Calculated properties

compound  space group  case  method  remark  result  measured
tetragonal EuAgTeF  P4/nmm, tetragonal  -  SevenNet-0 (machine-learned potential)  -  atomic volume 23 Å3/atom  -
rhombohedral PdSnF6  R-3, rhombohedral  -0.75% biaxial strain in the (0001) plane  DFT-r2SCAN  -  electronic DOS in a window of about ±0.2 eV centered on the Fermi energy 0.914 states/eV per atom; strain energy 0.116 meV atom⁻¹; mean biaxial stress (tension positive) -0.105 GPa  -
Cs2Pt  Fm-3m  -  DFT-PBEsol  -  E_form 0.0 eV per atom  -
rhombohedral In6WO12  R-3, rhombohedral  -  PBE0  -  calculated lowest direct bandgap 4.453 eV  -
BaPtZn3  I4mm  -  WC  doubtful: it includes the strain energy of another functional's geometry  E_form -0.4 eV per atom  -
tetragonal CaRhGeSi2  I4mm, tetragonal  -  AM05  -  E_form -0.6 eV per atom  -
La2Sc4In3Ga3  I4/mmm  -  DFT-r2SCAN  -  density 6.041 g/cm3; mean nearest-neighbour (NN) spacing 3.054 Å; lattice parameter a 5.048 Å; lattice constant c 21.82 Å; mean nearest-neighbour (NN) distance of indium for a coordination number of 13 3.260 Å; mean nearest-neighbour (NN) distance of gallium for a coordination number of 13 3.260 Å  -
monoclinic Ta3NbAs4S4  Pm, monoclinic  -  DFT-PBEsol  -  incompressibility 140 GPa  -
tetragonal CuPO4  I-4, tetragonal  -  r2SCANh  -  calculated band gap 1.2 eV  -
tetragonal ordered Mg0.8Zn0.2S  I-4m2, tetragonal  -  SevenNet-0 (machine-learned potential)  -  atomic volume 23 Å3/atom  -
MgTe  F-43m  -  PET-MAD-S 1.6 (machine-learned potential)  -  atomic volume 34 Å3/atom  MgTe (P63mc): volume = 32.42 Å³/atom (diffraction)
monoclinic Cs2Al2N2S  C2/m, monoclinic  -  DFT-r2SCAN  -  εs 11  -
orthorhombic Cu2SnS2Te  Imm2, orthorhombic  at 12 GPa  DFT-PBEsol  -  atomic volume 19 Å3/atom  -
cubic MgHfIrIn  F-43m, cubic  -  MS0  -  E_form -0.4 eV per atom  -
orthorhombic ZrTi2O  Cmmm, orthorhombic  -  SevenNet-l3i5 (machine-learned potential)  -  atomic volume 15 Å3/atom  -
orthorhombic FeNi4  Immm, orthorhombic  -1.5% biaxial strain in the (100) plane  DFT-PBEsol  -  electronic DOS in a window of about ±0.2 eV centered on the Fermi energy 1.170 states/eV per atom; DOS spin polarization near EF -71.54 %; maximum site-projected spin moment 2.632 μB; strain energy 6.730 meV atom⁻¹; mean biaxial stress (tension positive) -6.977 GPa  -
tetragonal Mg4Mn4Si3Ge  I4mm, tetragonal  +0.5% uniaxial strain along [110]  DFT-HSE06  not the ground state  magnetization M 1.4 μ_B/atom  -
2H-TaS2  P63/mmc, hexagonal  +3% biaxial strain in the (0001) plane  r2SCAN+D3(BJ)  without LO-TO splitting  highest phonon wavenumber at q = 0 (without LO–TO splitting) 399 cm-1  unstrained TaS2 (2H, P63/mmc): highest zone-centre phonon = 404 cm⁻¹ (single crystal, 300 K, Raman spectroscopy)
hexagonal WNb3C4  P-6m2, hexagonal  -  DFT-r2SCAN  -  basal-plane resistivity due to electron-phonon scattering at 300 K 54.84 μΩ cm; e-ph resistivity at 300 K (I ∥ c) 63.07 μΩ cm; λep 1.335; mean free path of electrons at 300 K 1.719 nm  -
tetragonal Mg2ZrCu  P4/mmm, tetragonal  -  DFT (LDA)  -  E_form 0.0 eV per atom  -
tetragonal Ti4IrAg  P4/mmm, tetragonal  -  DFT-r2SCAN  -  softest optical mode frequency at q = 0 (negative if unstable) 86.14 cm-1  -
ScNi2Si2  I4/mmm  -  DFT-HSE06  -  E_form -0.8 eV per atom  -
trigonal HfTi3Si2C6  P3m1, trigonal  -  DFT-PBEsol  without LO-TO splitting  highest phonon wavenumber at q = 0 (without LO–TO splitting) 790 cm-1  -
rhombohedral BaSrAsI  R3m, rhombohedral  +1.6% biaxial strain in the (11-20) plane, other dimensions held  DFT-PBEsol  -  strain energy 3.359 meV atom⁻¹; mean biaxial stress (tension positive) 0.959 GPa  -
Ti4AuAg  P4/mmm  -  DFT-PBEsol  -  atomic volume 17 Å3/atom  -
hexagonal ScAl2N3  P-6m2, hexagonal  -0.75% uniaxial strain along [1-100]  DFT-HSE06  -  atomic volume 11 Å3/atom  -
rhombohedral Ti3NbCN3  R3m, rhombohedral  -  DFT-PBEsol  -  lattice parameter a 3.019 Å; lattice constant c 29.66 Å; density 6.182 g/cm3; mean nearest-neighbour (NN) spacing 2.118 Å  -
orthorhombic Al6P5As  Pmm2, orthorhombic  -  DFT-PBEsol  without LO-TO splitting  highest phonon wavenumber at q = 0 (without LO–TO splitting) 454 cm-1  -
trigonal AuPbAs  P3m1, trigonal  -  DFT (LDA)  -  atomic volume 23 Å3/atom  -
tetragonal Mg2SiGeBi4  I-4, tetragonal  -  PET-OMat-S (machine-learned potential)  -  E_form 0.1 eV per atom  -
rhombohedral K2MgGeCl6  R-3, rhombohedral  -  DFT-r2SCAN  without LO-TO splitting  highest phonon wavenumber at q = 0 (without LO–TO splitting) 275 cm-1  -
orthorhombic Zr2Co2Ag  Immm, orthorhombic  +1.5% biaxial strain in the (001) plane  PET-OMat-S (machine-learned potential)  -  atomic volume 17 Å3/atom  -